Computed values

monoclinic MgRh2Te4 (space group No. 12)
functional: DFT (r2SCAN)
formation energy per atom: -0.6 eV/atom

rhombohedral ScTiN2 (space group No. 166)
functional: DFT (r2SCAN)
formation energy per atom: -2.1 eV/atom

KPd2TlAl (space group I4/mmm)
functional: r2SCAN+rVV10
formation energy per atom: -0.5 eV/atom

NdRu3B2 (space group P6/mmm)
functional: DFT (r2SCAN)
formation energy per atom: -0.5 eV/atom

spinel Y2MgTe4
functional: r2SCAN+rVV10
formation energy per atom: -1.5 eV/atom

Au2Ge5Te6Se2 (space group P-3m1)
functional: DFT (r2SCAN)
formation energy per atom: 0.0 eV/atom

Nb (space group Im-3m)
functional: DFT-PBE
formation energy per atom: 0.0 eV/atom

hexagonal NdNiIn (space group No. 189)
functional: DFT (r2SCAN)
formation energy per atom: -0.5 eV/atom

monoclinic lithium antimonate (space group No. 12)
functional: DFT (r2SCAN)
formation energy per atom: -1.8 eV/atom

rhombohedral Ni4Tl2As3 (space group No. 160)
functional: DFT (r2SCAN)
formation energy per atom: -0.1 eV/atom

hexagonal MgRh6P4 (space group No. 187)
functional: DFT (r2SCAN)
formation energy per atom: -0.8 eV/atom

rhombohedral KTbS2 (space group No. 166)
functional: DFT (r2SCAN)
formation energy per atom: -2.2 eV/atom

P-gold(I) bromide
functional: r2SCAN+rVV10
formation energy per atom: -0.1 eV/atom
lab value: formation enthalpy = -14 kJ/mol, or -0.07255 eV/atom (powder, 298.15 K, evaluated thermochemical table)

monoclinic TlCu2ICl2 (space group No. 11)
functional: r2SCAN+rVV10
formation energy per atom: -0.7 eV/atom

monoclinic GaAlO3 (space group C2/m)
functional: DFT (r2SCAN)
formation energy per atom: -2.7 eV/atom

SrRh2P2 (space group I4/mmm)
functional: DFT (r2SCAN)
formation energy per atom: -1.1 eV/atom

trigonal Tl3SbO3 (space group No. 147)
functional: r2SCAN+rVV10
formation energy per atom: -0.9 eV/atom

tetragonal Cs2Ru3Ir3P5 (space group No. 119)
functional: r2SCAN+rVV10
formation energy per atom: -0.7 eV/atom

trigonal Li3HoCl6 (space group No. 150)
functional: r2SCAN+rVV10
formation energy per atom: -2.3 eV/atom

δ-hafnium nitride, spin-restricted
functional: DFT (r2SCAN)
formation energy per atom: -1.9 eV/atom
lab value: HfN (B1, Fm-3m): formation enthalpy = -1.91 eV/atom (298 K)

rhombohedral aluminum carbide
functional: r2SCAN+rVV10
formation energy per atom: -0.2 eV/atom
lab value: formation enthalpy = -209 kJ/mol, or -0.309 eV/atom (298 K)

LaGaAl (space group P-6m2)
functional: DFT-PBEsol
formation energy per atom: -0.6 eV/atom

Li3AlN2 (space group Ia-3)
functional: DFT (r2SCAN)
formation energy per atom: -1.0 eV/atom
lab value: formation enthalpy = -0.9808 eV/atom (cubic, 298 K, oxide melt solution calorimetry)

monoclinic CdGeS3 (space group No. 9)
functional: DFT (r2SCAN)
formation energy per atom: -0.5 eV/atom